{"formula": "HgPtSeS", "sg": "P2_1, #4", "xc": "r²SCAN+rVV10", "magnetic moment [μB per atom]": 0.0}
{"formula": "CaIrO3-type NaCoF3", "xc": "GGA-PBEsol", "magnetic moment [μB per atom]": 0.0}
{"formula": "Cs2RhH5", "sg": "P4/mmm, #123", "xc": "r2SCAN meta-GGA", "magnetic moment [μB per atom]": 0.0}
{"formula": "Ti3Se2S4", "sg": "C2/m", "xc": "r2SCAN meta-GGA", "magnetic moment [μB per atom]": 0.0}
{"formula": "Ra4PtSe3", "sg": "P4/mmm", "xc": "r²SCAN+rVV10", "magnetic moment [μB per atom]": 0.0}
{"formula": "ordered CaSn0.5Ge0.5Te2", "sg": "Cmc2_1, #36", "xc": "r2SCAN meta-GGA", "magnetic moment [μB per atom]": 0.0}
{"formula": "wurtzite ZnSe", "xc": "DFT-LDA", "magnetic moment [μB per atom]": 0.0}
{"formula": "ordered BaAlGe0.5Si0.5", "sg": "Pmm2, #25", "xc": "rev-vdW-DF2", "magnetic moment [μB per atom]": 0.0}
{"formula": "ordered Hg0.25Zn0.75O", "sg": "C2/c, #15", "xc": "r²SCAN+rVV10", "magnetic moment [μB per atom]": 0.0}
{"formula": "Li5SbO5", "sg": "C2/m", "xc": "r²SCAN+rVV10", "magnetic moment [μB per atom]": 0.0}
{"formula": "Hg3HfTe2F6", "sg": "P-3m1, #164", "xc": "optB86b-vdW", "magnetic moment [μB per atom]": 0.0}
{"formula": "Na2ThF6", "sg": "P321, #150", "xc": "r²SCAN+rVV10", "magnetic moment [μB per atom]": 0.0}
{"formula": "Na4BaAs2Se", "sg": "I4/mcm, #140", "xc": "r²SCAN+rVV10", "magnetic moment [μB per atom]": 0.0}
{"formula": "RuIrP", "sg": "F-43m, #216", "xc": "r2SCAN meta-GGA", "magnetic moment [μB per atom]": 0.0}
{"formula": "ZrOSe", "sg": "P4/nmm, #129", "xc": "r²SCAN+rVV10", "magnetic moment [μB per atom]": 0.0}
{"formula": "La2CCl2", "sg": "P-3m1", "xc": "r²SCAN+D4", "magnetic moment [μB per atom]": 0.0}
{"formula": "CaPtGe", "sg": "I41md", "xc": "r2SCAN meta-GGA", "magnetic moment [μB per atom]": 0.0}
{"formula": "NbTe2", "sg": "R-3m, #166", "xc": "r²SCAN+rVV10", "remark": "the magnetic order is undecided", "magnetic moment [μB per atom]": 0.0}
{"formula": "ordered Sr0.5Ca0.5NbO3", "sg": "Pmc2_1, #26", "xc": "r2SCAN meta-GGA", "magnetic moment [μB per atom]": 0.0}
{"formula": "SrZnO2", "sg": "Pnma, #62", "xc": "r²SCAN+rVV10", "magnetic moment [μB per atom]": 0.0}
{"formula": "BaCaSi", "sg": "P4/nmm, #129", "xc": "r2SCAN meta-GGA", "magnetic moment [μB per atom]": 0.0}
{"formula": "PtPb3Bi", "sg": "P4_2/mnm, #136", "xc": "r²SCAN+rVV10", "magnetic moment [μB per atom]": 0.0}
{"formula": "Ti2Ta2S5", "sg": "R3m, #160", "xc": "r²SCAN+D4", "magnetic moment [μB per atom]": 0.0}
{"formula": "K2HgSnTe4", "sg": "I-42m, #121", "xc": "r²SCAN+rVV10", "magnetic moment [μB per atom]": 0.0}
{"formula": "Rb2BiCl3F2", "sg": "Pm, #6", "xc": "r²SCAN+rVV10", "magnetic moment [μB per atom]": 0.0}
{"formula": "MgAl2Ge2", "sg": "P-3m1, #164", "xc": "r2SCAN meta-GGA", "magnetic moment [μB per atom]": 0.0}
{"formula": "LuAuSn", "sg": "F-43m", "xc": "BEEF-vdW", "magnetic moment [μB per atom]": 0.0}
{"formula": "BaPbSe2", "sg": "R-3m, #166", "xc": "r²SCAN+rVV10", "magnetic moment [μB per atom]": 0.0}
{"formula": "RbPd2Sb2", "sg": "C2/m", "xc": "r2SCAN meta-GGA", "magnetic moment [μB per atom]": 0.0}
{"formula": "Ba2AcNb7O17", "sg": "P2/m", "xc": "r2SCAN meta-GGA", "magnetic moment [μB per atom]": 0.0}
{"formula": "Mg2AgAu", "sg": "Fm-3m, #225", "xc": "r2SCAN meta-GGA", "magnetic moment [μB per atom]": 0.0}
{"formula": "CrSiTe3", "sg": "R-3, #148", "xc": "r²SCAN+rVV10", "magnetic moment [μB per atom]": 0.6, "experiment": "saturation moment per atom 0.572 μB (single crystal, 2 K, SQUID magnetometry)"}